Computed values

Crystal; Symmetry; Functional; Atomic volume [Å³/atom]; measured
wurtzite-derived Zn3MoN4; -; DFT-r2SCAN; 12.1; volume 12.33 Å³/atom (295 K, diffraction)
titanium gallium carbide (Ti2Ga2C); R-3m; DFT-r2SCAN; 14.8; -
copper cadmium iodide (CuCdI3); R-3m; optB86b-vdW; 31.9; -
potassium scandium fluoride (KSc2F7); Cmmm; r²SCAN+rVV10; 13.8; -
calcium tin nitride (CaSnN2); R-3m; DFT-r2SCAN; 13.1; -
ThSiTe; P4/nmm; r²SCAN+rVV10; 26.8; -
GeVSe; P4/nmm; DFT-r2SCAN; 16.8; -
2H-CdI2; P-3m1; r²SCAN+rVV10; 35.9; CdI2 (P3m1): volume 35.47 Å³/atom (diffraction)